DFT results

ScPdP (001) (space group Pnma), 11.2 Å thick film / LDA (remark: doubtful: it includes the strain energy of another functional's geometry) / surface formation energy 2.2 J/m²
SrCaNiZn (space group R3m) / HSE06 (remark: doubtful: it includes the strain energy of another functional's geometry) / enthalpy of formation -0.1 eV per atom
Li4Ba2SrCaBi4 (space group C2/m) / HSE06 / VRH shear modulus G 23.50 GPa / E_VRH 56.22 GPa / E_mix (ref. Li2BaSrBi2 and Li2BaCaBi2, both P-3m1) 5.915 meV per atom / Poisson's ratio (Voigt–Reuss–Hill average) 0.196 / longitudinal sound velocity vl (polycrystalline) 3.276 km/s / vt (polycrystal) 2.014 km/s
C15 LaFe2 (space group Fd-3m), neutral Fe vacancy, 24-atom cell / PBEsol / near-Fermi-level density of states (DOS, window half-width ≈ 0.4 eV) 1.158 states/eV per atom / spin polarization near the Fermi level -45.10 % / M_tot per cell 24.13 μB / largest local magnetic moment (spin contribution) 1.951 μB
Sc3Ir2Sn (space group P4/mmm), neutral O interstitial (O(i)), cell size N_atoms = 24 / r2SCAN / largest host-atom relaxation distance 0.434 Å
AgIn6Au5Sn3 (space group P1), Bi substituting for In (site 1 of 6), 1 in 12 / PBEsol / near-Fermi-level density of states (DOS, window half-width ≈ 0.4 eV) 0.354 states/eV per atom
VSnS4 (space group Pmn21), sheet, 1 layer / HISS / magnetization M 0.2 μB per atom
Ba2Pd3AuSn4 (space group P-4m2), neutral Sn vacancy (V(Sn)) (site 2 of 3), 30-atom supercell, referenced to the pure elements / PBEsol / formation energy E_f 2.1 eV
MgRh3In2 (110) (space group P4/mmm), 6.7 Å thick film / PBEsol / near-Fermi-level density of states (DOS, window half-width ≈ 0.2 eV) 0.667 states/eV per atom
Hf3RhAu2Al3 (space group P-62m), (10-10) surface, 11.5 Å film / vdW-DF-cx / near-Fermi-level density of states (DOS, window half-width ≈ 0.2 eV) 0.545 states/eV per atom
MnFeNi2 (space group P4/mmm), Zn substituting for Ni (Zn(Ni)), site fraction 1/16 / r2SCAN / near-Fermi-level density of states (DOS, window half-width ≈ 0.4 eV) 0.626 states/eV per atom / M_tot per cell 0.000 μB / largest local magnetic moment (spin contribution) 3.422 μB
NiAu4Cu5 (110) (space group P4/mmm), 6.2 Å thick film / HSE06 (remark: doubtful: it includes the strain energy of another functional's geometry) / surface formation energy 1.3 J/m²
HfTeHI (space group R3m), neutral I-on-Te antisite, 28-atom cell, from the pure elements / r2SCAN+D3(BJ)-ATM / formation energy E_f 0.8 eV
KRbSnI6 (space group Pc) / rSCAN (remark: doubtful: it includes the strain energy of another functional's geometry) / E_mix (ref. K2SnI6 and Rb2SnI6, both P21/c) 1.654 meV per atom
Hg2Zn8S2Te3Se5 (space group C2) / r2SCAN / ρ_calc 5.877 g/cm³ / avg. NN distance rNN 2.483 Å / lattice parameter a 5.828 Å / b-axis lattice constant 29.42 Å / unit-cell edge length c 5.821 Å / ∠(a, c) of the conventional cell 90.19 deg
HfNb2Al2 (space group P4/mbm), Hg substituting for Al, 1 in 12 / r2SCAN / ΔE_sub 1.8 eV
SrCuPtGe2 (space group I-4m2) / r2SCAN / near-Fermi-level density of states (DOS, window half-width ≈ 0.4 eV) 0.439 states/eV per atom
CsAlTe2 (space group C2), Sb substituting for Te (Sb(Te)) (4-fold site), site fraction 1/16 / HLE17 / M_tot per cell 1 μB / largest local magnetic moment (spin contribution) 0.370 μB
Sn2PtS6 (space group C2/m), two-dimensional structure, thickness of 2 layers / HSE06+D3 / cleavage energy Ecl 0.3 J/m²
hcp Ca (0001), 19.2 Å thick film / r2SCAN / surface formation energy 0.5 J/m²
OsTe2 (space group Pnnm) / HSE06 / calculated E_gap 1.1 eV
ZrPtZn2 (110) (space group F-43m), 8.9 Å thick film / LDA (remark: doubtful: it includes the strain energy of another functional's geometry) / surface formation energy 2.2 J/m²
Sn2Si7C (space group R3m), neutral C-on-Si antisite (site 5 of 7), 40-atom cell, from the pure elements / PBEsol / formation energy E_f 1.7 eV
Y8Bi3SbTe4 (space group R-3m), Br substituting for Te (Br(Te)) (site 1 of 2), site fraction 1/8 / PBEsol / near-Fermi-level density of states (DOS, window half-width ≈ 0.4 eV) 0.445 states/eV per atom
In2GaP2As (11-20) (space group P-3m1), 9.5 Å thick film / HSEsol / work function 5.1 eV
Y6Al2C (111) (space group Fm-3m), 11.1 Å thick film / r2SCAN / surface formation energy 1.1 J/m²
SrCuBiSe3 (space group P-1), neutral Xe interstitial, 36-atom cell, from the pure elements / r2SCAN+D3(BJ) / formation energy E_f 2.1 eV
ScAu3 (space group Pmmn) / rSCAN / calculated E_gap 0.0 eV
Sr2Au5Al5 (space group Pmmm), In substituting for Al (In(Al)) (next to 3 Al and 5 Au), site fraction 1/10 / r2SCAN / near-Fermi-level density of states (DOS, window half-width ≈ 0.4 eV) 0.357 states/eV per atom
RhCoCu2Al6 (11-20) (space group P3m1), 4.1 Å thick film / HSE06 (remark: doubtful: it includes the strain energy of another functional's geometry) / surface formation energy 1.6 J/m²
Sb4S3Te3 (space group P2/m), two-dimensional structure, 1 layer thick / rMS-RPBEl / ionization potential (IP) 4.8 eV
TeO3 (space group C2/m) / evGW0@r2SCAN / calculated E_gap 5.4 eV [lab value: TeO3 (R-3c): optical gap = 3.1 eV (at an unstated temperature, by diffuse reflectance)]